When N3PZn2 (Cmc21) is measured, a = 9.378, b = 5.477, c = 4.924 Å (powder X-ray diffraction, on the paper's own axes). Calculations on wurtzite-derived N3PZn2 with DFT (r2SCAN) yield a lattice constant a of 9.329 Å, a lattice constant b of 5.448 Å and a lattice constant c of 4.931 Å.
Experimentally, PbBrF (P4/nmm) has a = 4.19, c = 7.61 Å (E0_1 type). Calculations on PbBrF (space group P4/nmm) with r2SCAN0 yield a lattice constant a of 4.167 Å and a lattice constant c of 7.719 Å.
Experiment gives LuPd (Pm-3m) a = 3.422 Å (diffraction). Calculations on B2 LuPd with DFT (PBEsol) yield a lattice constant a of 3.389 Å.
Experimentally, Fe3Y (R-3m) has a = 5.133, c = 24.6 Å (PuNi3 type). Calculations on Fe3Y (space group R-3m) with DFT (r2SCAN) yield a lattice constant a of 5.189 Å and a lattice constant c of 24.343 Å.